{"formula": "InAl3Co2Mn2", "sg": "Fmmm", "xc": "PET-OMat-S (machine-learned potential)", "isotropic shear modulus μ (Hill approximation) [GPa]": 62.09, "modulus of elasticity (Hill average) [GPa]": 160.3, "largest normal-mode wavenumber at the simulation cell's Brillouin-zone center [cm⁻¹]": 350.5, "energy of mixing ΔE_mix (reference states: MnCoAl2 and MnCoIn2, both in space group P4/mmm) [meV atom⁻¹]": 85.78, "isotropic Poisson ratio (VRH)": 0.291, "longitudinal wave velocity of the polycrystalline aggregate [km/s]": 5.622}
{"formula": "cubic TiCaO3", "expt.": "TiCaO3 (Pnma): shear modulus 106 GPa (ultrasonic interferometry)", "xc": "r²SCAN", "isotropic shear modulus μ (Hill approximation) [GPa]": 116.4, "modulus of elasticity (Hill average) [GPa]": 291.2, "single-crystal elastic constant C11 [GPa]": 372.4, "single-crystal elastic constant C12 [GPa]": 105.9, "single-crystal elastic constant C44 [GPa]": 106.4}
{"formula": "CdZnLi4Cl8", "sg": "F-43m", "xc": "PBE", "isotropic shear modulus μ (Hill approximation) [GPa]": 11.39, "modulus of elasticity (Hill average) [GPa]": 30.35, "largest normal-mode wavenumber at the simulation cell's Brillouin-zone center [cm⁻¹]": 335.7, "energy of mixing ΔE_mix (reference states: Li2ZnCl4 and Li2CdCl4, both in space group I41/amd) [meV atom⁻¹]": 3.491, "isotropic Poisson ratio (VRH)": 0.332, "longitudinal wave velocity of the polycrystalline aggregate [km/s]": 4.085}
{"formula": "Na2BrCl", "sg": "P4/mmm", "xc": "PBEsol+D3(BJ)", "isotropic shear modulus μ (Hill approximation) [GPa]": 16.76, "modulus of elasticity (Hill average) [GPa]": 42.43, "energy of mixing ΔE_mix (reference states: NaCl and NaBr, both in space group Fm-3m) [meV atom⁻¹]": 12.59, "isotropic Poisson ratio (VRH)": 0.266, "longitudinal wave velocity of the polycrystalline aggregate [km/s]": 4.234, "transverse elastic wave velocity in the polycrystal [km/s]": 2.391}
{"formula": "Ta4Cr3WN8", "sg": "P-6m2", "xc": "PET-OMat-S (machine-learned potential)", "isotropic shear modulus μ (Hill approximation) [GPa]": 164.2, "modulus of elasticity (Hill average) [GPa]": 410.5, "single-crystal elastic constant C11 [GPa]": 512.3, "single-crystal elastic constant C12 [GPa]": 170.1, "single-crystal elastic constant C13 [GPa]": 110.7, "single-crystal elastic constant C33 [GPa]": 663.0}
{"formula": "NiCoFe6B8", "sg": "C2", "xc": "MACE-MPA-0 (machine-learned potential)", "isotropic shear modulus μ (Hill approximation) [GPa]": 152.4, "modulus of elasticity (Hill average) [GPa]": 379.9, "largest normal-mode wavenumber at the simulation cell's Brillouin-zone center [cm⁻¹]": 745.5, "energy of mixing ΔE_mix (reference states: Fe3NiB4 and Fe3CoB4, both in space group Imm2) [meV atom⁻¹]": 3.414, "isotropic Poisson ratio (VRH)": 0.246, "longitudinal wave velocity of the polycrystalline aggregate [km/s]": 7.937}
{"formula": "InSb-I", "expt.": "shear modulus 22.1 GPa (isotropic average of measured elastic constants), Young's modulus 61.9 GPa (zincblende, isotropic polycrystal average), C11 64.7 GPa (single crystal, 298 K), C12 37.88 GPa (single crystal, 0 K, ultrasonic pulses), C44 30.2 GPa (single crystal, 300 K), Poisson's ratio 0.298 (isotropic average of measured elastic constants)", "xc": "PBE", "remark": "doubtful: the k-mesh, or the interpolation on it, may be too coarse", "isotropic shear modulus μ (Hill approximation) [GPa]": 13.74, "modulus of elasticity (Hill average) [GPa]": 36.64, "single-crystal elastic constant C11 [GPa]": 50.22, "single-crystal elastic constant C12 [GPa]": 29.95, "single-crystal elastic constant C44 [GPa]": 16.84, "isotropic Poisson ratio (VRH)": 0.334}
{"formula": "CdInGaSe4", "sg": "I-4", "xc": "MACE-MPA-0+D3(BJ) (machine-learned potential)", "isotropic shear modulus μ (Hill approximation) [GPa]": 18.22, "modulus of elasticity (Hill average) [GPa]": 47.03, "single-crystal elastic constant C11 [GPa]": 51.52, "single-crystal elastic constant C12 [GPa]": 29.94, "single-crystal elastic constant C13 [GPa]": 30.28, "single-crystal elastic constant C33 [GPa]": 52.49}